formula  symmetry  case  functional  remark  electron affinity [eV]  experiment
Tl2Ti2AsPSe10  Cm, monoclinic  free-standing 2D crystal, 1 layer  hybrid DFT (HSE06)  -  4.42  -
GaInAsSb  R3m, rhombohedral  (11-20)-oriented surface, 6.6 Å film  WC  -  4.51  -
cubic Ag2O  -  (1 1 1)-oriented surface, 8.3 Å film  DFT (PBE)  -  4.64  -
Ag2O3  Fdd2, orthorhombic  (0 1 0)-oriented surface, 12.8 Å film  DFT (PBEsol)  -  6.44  -
GeSSe  P3m1  sheet, 1 layer  hybrid DFT (HSE06)  doubtful  5.33  -
Hg4ZnSe5  R3m, rhombohedral  (11-20)-oriented surface, 4.3 Å film  DFT (PBEsol)  -  4.13  -
GaAlN2  P3m1, trigonal  (11-20)-oriented surface, 9.5 Å film  HSE06@PBE  -  3.22  -
ZnSe  -  (1 1 0)-oriented surface, 6.0 Å film  HSE06@PBE  -  3.44  electron affinity = 4.12 eV ((110) face, photoemission ionisation energy minus band gap)
1T-SnSe2  P-3m1  sheet, 1 layer  PBE+D3  -  5.22  SnSe2 (P-3m1): electron affinity = 5.18 eV (n-type)
ZrP2  Pnma, orthorhombic  (0 1 0)-oriented surface, 5.3 Å film  optB88-vdW  -  4.09  -
Hf2Zr2S5Se3  Cm  sheet, 1 layer  DFT (r2SCAN)  -  5.26  -
monoclinic Ga2Se3  -  (0 1 0)-oriented surface, 18.0 Å film  r2SCAN+D3(BJ)  -  4.12  -